First-principles data

Q: What does r2SCAN meta-GGA give for Zn4NaN3 (space group P-3m1, #164)?
A: The V/N is 12 Å3/atom.

Q: What does r2SCAN+rVV10 give for Sc2(SO4)3 (space group R-3c)?
A: The V/N is 14 Å3/atom.
In the lab, it shows a volume of 14.46 Å³/atom (diffraction).

Task: estimate the r2SCAN meta-GGA result for In8IrLa2 (space group P4/mmm, #123).
Answer: V/N 25 Å3/atom
In the lab, In8IrLa2 (P4/mmm) shows a volume of 24.79 Å³/atom (293 K, diffraction).

Q: What does r2SCAN+D4 give for ThNF (space group P-3m1)?
A: The V/N is 16 Å3/atom.

Task: estimate the r2SCAN meta-GGA result for Li4BH4Cl3 (space group P31c, #159).
Answer: V/N 14 Å3/atom

Q: What does r2SCAN meta-GGA give for Fe4SrLiSi4 (space group P4/mmm, #123)?
A: The V/N is 16 Å3/atom.

Q: What does r2SCAN meta-GGA give for Ca3N2 (calcium nitride) (space group Pbcn, #60)?
A: The V/N is 17 Å3/atom.

Q: What does r2SCAN meta-GGA give for Y3CaSi8 (space group P-4m2, #115)?
A: The V/N is 20 Å3/atom.

Task: estimate the r2SCAN meta-GGA result for CaB2O4 (calcium metaborate) (space group C2, #5).
Answer: V/N 11 Å3/atom
Measurements on CaB2O4 (Pccn) find a volume of 10.35 Å³/atom (diffraction).

Task: estimate the r2SCAN+rVV10 result for TaNaOCl4 (space group C2, #5).
Answer: V/N 22 Å3/atom

Q: What does r2SCAN meta-GGA give for Pd7Li (space group Fm-3m, #225)?
A: The V/N is 15 Å3/atom.

Q: What does r2SCAN meta-GGA give for SnMoNb2 (space group P4_2/mmc, #131)?
A: The V/N is 18 Å3/atom.

Q: What does r2SCAN meta-GGA give for Be4RhGe (space group F-43m, #216)?
A: The V/N is 10 Å3/atom.

Q: What does r2SCAN meta-GGA give for SrAg2Tl (space group Cmcm)?
A: The V/N is 26 Å3/atom.

Task: estimate the r2SCAN+D4 result for CuSiSe2Cl (space group Pmn2_1, #31).
Answer: V/N 23 Å3/atom

Task: estimate the r2SCAN+rVV10 result for AlBiB2S6 (space group P1, #1).
Answer: V/N 24 Å3/atom

Q: What does r2SCAN meta-GGA give for CsMgBr3 (cesium magnesium tribromide) (space group P6_3/mmc, #194)?
A: The V/N is 33 Å3/atom.

Q: What does r2SCAN meta-GGA give for Cu2Sr2Li3N3 (space group Cmmm, #65)?
A: The V/N is 15 Å3/atom.

Q: What does HSE06+D3 give for HgPb2Br2F2 (space group I4/mmm, #139)?
A: The V/N is 24 Å3/atom.

Q: What does r2SCAN meta-GGA give for Li2WO4 (lithium tungsten oxide) (space group P2_1/c, #14)?
A: The V/N is 10 Å3/atom.
As measured, Li2WO4 (C2/c) has a volume of 10.36 Å³/atom (diffraction).

Q: What does r2SCAN+rVV10 give for BaNa2K2Sb2 (space group R3m, #160)?
A: The V/N is 35 Å3/atom.

Q: What does r2SCAN+rVV10 give for rock-salt ScN (space group Fm-3m)?
A: The V/N is 11 Å3/atom.
In experiments on ScN (Fm-3m), the volume is 10.94 Å³/atom (diffraction).

Task: estimate the r2SCAN meta-GGA result for AlTi2B2 (space group P-6m2, #187).
Answer: V/N 12 Å3/atom

Q: What does r2SCAN+rVV10 give for Na2WO4 (disodium tungstate) (space group Pbcn, #60)?
A: The V/N is 13 Å3/atom.
As measured, Na2WO4 (Fd-3m) has a volume of 13.59 Å³/atom (298 K, diffraction).